{"formula": "Ag2 Au3 Cu1 In4 Sn2", "sg": "Pmm2, orthorhombic", "xc": "r2SCAN+SOC", "remark": "doubtful: it includes the strain energy of another functional's geometry", "formation enthalpy [eV per atom]": -0.12}
{"formula": "Rh3NiAl6", "sg": "Amm2", "case": "at 8 GPa", "xc": "CHGNet 0.3.0 (machine-learned potential)", "V/N [Å3/atom]": 13.1}
{"formula": "AuGaSe2", "sg": "Ibam", "xc": "HSE06+D3", "me* [mₑ]": 0.18}
{"formula": "Cd4SSe2Te", "sg": "R3m", "xc": "PET-MAD-S 1.6 (machine-learned potential)", "lowest zone-centre optic mode frequency (negative when imaginary) [cm⁻¹]": 28.47}
{"formula": "orthorhombic tridymite (silica)", "sg": "C222₁, orthorhombic", "case": "under biaxial strain of +2.4% in the (010) plane", "experiment": "unstrained SiO2 (P42/mnm): optical gap = 8.75 eV (single crystal, 290 K, optical absorption threshold)", "xc": "HSE06 hybrid DFT", "theoretical minimum vertical band gap [eV]": 7.318, "E_strain [meV atom⁻¹]": 1.401, "⟨σ∥⟩ (tension positive) [GPa]": 0.898}
{"formula": "barium indate (Ba₂In₂O₅)", "sg": "Ima2, orthorhombic", "experiment": "optical gap = 2.94 eV (at an unstated temperature, by diffuse reflectance spectroscopy, on a polycrystal)", "xc": "HSE06 hybrid DFT", "theoretical bandgap energy [eV]": 2.19}
{"formula": "Ca5 P8", "sg": "C2/m, monoclinic", "case": "under biaxial strain of +2% in the (001) plane", "xc": "DFT-LDA", "theoretical bandgap energy [eV]": 1.08}
{"formula": "Cu4 Mo1 Pt5", "sg": "P4/mmm, tetragonal", "case": "under biaxial strain of +1% in the (001) plane", "xc": "r2SCAN meta-GGA", "a [Å]": 2.793, "cell parameter along the c axis [Å]": 17.82, "mass per unit volume [g/cm3]": 15.83, "mean NN distance [Å]": 2.646, "minimum first-shell coordination distance d_min of Mo [Å]": 2.738, "longest Mo–neighbour distance in the first coordination sphere [Å]": 2.793}
{"formula": "Al3 Ga2 In1 N6", "sg": "P3m1, trigonal", "case": "(0001)-plane biaxial strain: -2.25%, cell clamped out of plane", "xc": "DFT (PBEsol)", "lowest zone-centre optic mode frequency (negative when imaginary) [cm⁻¹]": 66.74}
{"formula": "B2 Mo1 V1", "sg": "Amm2, orthorhombic", "xc": "SevenNet-0 (machine-learned potential)", "formation enthalpy [eV per atom]": -0.71}
{"formula": "Co3 Ni4 Pt1", "sg": "P2/m, monoclinic", "xc": "EAM (force field)", "V/N [Å3/atom]": 11.3}
{"formula": "Mo2 Nb1 Se2 Te4", "sg": "P3m1, trigonal", "xc": "SCAN+rVV10", "density of states N(E) averaged over approximately EF ± 0.2 eV [states/eV per atom]": 0.522}